DFT results

Compound  Symmetry  System  Functional  Remark  Result  experimental value
ReW3Se8  No. 187  under an applied pressure of 3 GPa  PBE+D3(BJ)  -  lattice parameter a 3.235 Å; lattice constant c 24.81 Å; theoretical density 10.11 g/cm^3; ⟨dNN⟩ 2.521 Å; smallest first-neighbour distance of selenium 2.519 Å; d_max from Se to its first coordination shell 2.523 Å  -
cubic Cs3AlF6  Fm-3m  -1% uniaxial strain along [111]  r²SCAN  -  strain energy Es 0.122 meV atom⁻¹; σ_uniaxial (tensile > 0) -0.203 GPa  -
Sn3Zn3Pt4  No. 10  -  PBE  -  density of electronic states g(E) within roughly 0.2 eV on either side of the Fermi level 0.280 states/eV per atom  -
AlBAs2  No. 160  in the unit cell of AlBP2  LDA  -  C33 338.0 GPa; C44 38.57 GPa; Hill-averaged Poisson ratio 0.339; polycrystalline longitudinal sound velocity 6.775 km/s; vt (polycrystal) 3.341 km/s; θD from elastic constants 446.9 K  -
tetragonal perovskite SRO  No. 140  (001) in-plane biaxial strain of +0.75%  PW91  -  density of electronic states g(E) within roughly 0.2 eV on either side of the Fermi level 0.518 states/eV per atom; spin polarisation near the Fermi level -23.02 %; maximum local spin moment 1.062 μ_B  unstrained SrRuO3 (Pnma): ordered moment = 1.4 μB (for Ru, neutron powder diffraction)
RePtS4  No. 10  -  rVV10  -  density of electronic states g(E) within roughly 0.2 eV on either side of the Fermi level 0.550 states/eV per atom  -
ZrAl2CaO6  No. 123  -  PBE0@PBE  -  calculated band gap 4.4 eV  -
Ga3ScO6  No. 8  -  PBE  doubtful: it includes the strain energy of another functional's geometry  E_form -2.3 eV per atom  -
ThCr2Si2-type Co2BaAs2  -  -  PBE  -  magnetic moment 0.2 Bohr magnetons per atom  -
AlGaN2  No. 166  -  PBE0@PBE  -  calculated band gap 4.4 eV  -
CoNi2Cu3  Pmmm  -3% uniaxial strain along [010], other dimensions held  LDA (VWN)  -  density of electronic states g(E) within roughly 0.2 eV on either side of the Fermi level 0.835 states/eV per atom; spin polarisation near the Fermi level -55.30 %; maximum local spin moment 1.676 μ_B  -
NbMoSe4  No. 187  -  LDA  -  density of electronic states g(E) within roughly 0.2 eV on either side of the Fermi level 0.471 states/eV per atom  -
SrHfMo2P6  Pma2  +0.5% biaxial strain in the (001) plane  PET-OMAD-S (machine-learned potential)  -  volume 17 A^3/atom  -
BiSi3  No. 229  (001) in-plane biaxial strain of +1%  WC  -  volume 21 A^3/atom  -
GaInP2  No. 156  (0001) in-plane biaxial strain of +1.2%  PET-MAD-S 1.6 (machine-learned potential)  -  strain energy Es 3.211 meV atom⁻¹; mean in-plane stress σ∥ (positive = tensile) 1.833 GPa  -
Ga4AlP2As3  R3m  -  PET-OMat-S (machine-learned potential)  -  bulk elastic modulus 66 GPa  -